First-principles data

monoclinic YNbO4 [P2/c], at 5 GPa by rev-vdW-DF2 → calculated direct band gap 3.628 eV [lab value: YNbO4 (C2/c) at ambient pressure: band gap = 4.1 eV (powder, absorption edge and luminescence excitation)]
orthorhombic YBi3O4Se2 [Amm2], +0.5% biaxial strain in the (001) plane by r2SCAN+rVV10 → calculated direct band gap 2.201 eV
CsSr2Nb3O10 [P4/mmm] by DD-RSH-CAM → calculated direct band gap 4.632 eV
rhombohedral LiCl3 [R-3m] by hybrid DFT (HSE06) → calculated direct band gap 3.585 eV
orthorhombic Pb3ZnSe4 [Amm2] by hybrid DFT (HSE06) → calculated direct band gap 0.889 eV, hole conductivity effective mass (directional harmonic mean) 0.268 m_e
ScIn2N3 [P3m1], +1% biaxial strain in the (0001) plane by hybrid DFT (HSE06) → calculated direct band gap 1.609 eV
tetragonal HfGeS4 [I4_1/a] by hybrid DFT (HSE06) → calculated direct band gap 1.454 eV
CsSrBiBr6 [P312], -1.6% biaxial strain in the (11-20) plane by HISS → calculated direct band gap 4.793 eV